Calculated properties

Task: estimate the MS0 result for the barium vanadium oxide BaV₃O₈ (C2/m, monoclinic).
Answer: maximum spin magnetic moment on a single atom 0.916 μ_B

Q: What does DFT-HSE06 give for Ti₅Te₆Se₂ (C2/m, monoclinic) (remark: doubtful: the run may have ended in a false, metastable or unconverged electronic or spin state)?
A: The maximum spin magnetic moment on a single atom is 0.509 μ_B.

Task: estimate the DFT-PBEsol result for the lithium chromium telluride LiCrTe₂ (P3̄m1, trigonal) (spins up-up-down).
Answer: maximum spin magnetic moment on a single atom 3.020 μ_B and energy relative to the ferromagnetically initialized state -1.972 meV per Cr atom
Measurements on LiCrTe2 (P-3m1) find an ordered moment of 2.36 μB (for Cr, 4 K, neutron powder diffraction).

Q: What does rSCAN give for LuFeNSe (P4/mmm, tetragonal) (remark: not the ground state)?
A: The maximum spin magnetic moment on a single atom is 3.267 μ_B.

Q: What does MS-B86bl give for intermetallic ErTi₂Ga₄ (I4/mmm, tetragonal)?
A: The maximum spin magnetic moment on a single atom is 2.742 μ_B.

Task: estimate the PBEsol+SOC result for MnTiF6 (R-3).
Answer: maximum spin magnetic moment on a single atom 4.502 μ_B and magnitude of the largest atomic orbital magnetic moment 0.001 μ_B

Task: estimate the r2SCAN+rVV10 result for the lead ruthenium bismuth oxide Pb₂RuBiO₆ (Fm3̄m, cubic).
Answer: maximum spin magnetic moment on a single atom 2.084 μ_B

Q: What does LC-ωPBE give for wolframite-type MnMoO₄ (-1.5% biaxial strain in the (001) plane)?
A: The maximum spin magnetic moment on a single atom is 4.527 μ_B.

Task: estimate the DFT-r2SCAN result for MnGaNO (Pca2₁, orthorhombic) (on the lattice of ZnGaNO).
Answer: maximum spin magnetic moment on a single atom 4.421 μ_B and 50th-percentile optical transition energy 7.544 eV

Task: estimate the DFT-PBEsol result for Co₂P₂O₇ (C2/m, monoclinic) (spins 120° spiral).
Answer: maximum spin magnetic moment on a single atom 2.604 μ_B and ΔE with respect to the parallel-spin start -5.606 meV per Co atom

Task: estimate the DFT (LDA) result for the calcium osmium bismuth oxide Ca₂OsBiO₆ (R3̄, rhombohedral) (-2% biaxial strain in the (0001) plane).
Answer: maximum spin magnetic moment on a single atom 1.721 μ_B

Task: estimate the DFT-HSE06 result for Eu₄GeSTe₄ (I4mm, tetragonal).
Answer: maximum spin magnetic moment on a single atom 6.948 μ_B

Task: estimate the HISS result for Rb2TlTb3S6 (C2/m).
Answer: maximum spin magnetic moment on a single atom 5.986 μ_B

Task: estimate the optPBE-vdW result for the manganese bromide MnBr₃ (R3̄, rhombohedral) (spins ferromagnetic).
Answer: maximum spin magnetic moment on a single atom 3.765 μ_B

Q: What does DFT (LDA) give for intermetallic Mn₂PbAl (P4/mmm, tetragonal) (remark: doubtful: the cells may differ in a second way, such as a distortion that only some of them made, so their differences needn't come from the stated change)?
A: The maximum spin magnetic moment on a single atom is 3.333 μ_B.

Task: estimate the DFT-HSE06 result for the chromium titanium zirconium nitride CrTi₅ZrN₇ (R3m, rhombohedral).
Answer: maximum spin magnetic moment on a single atom 2.411 μ_B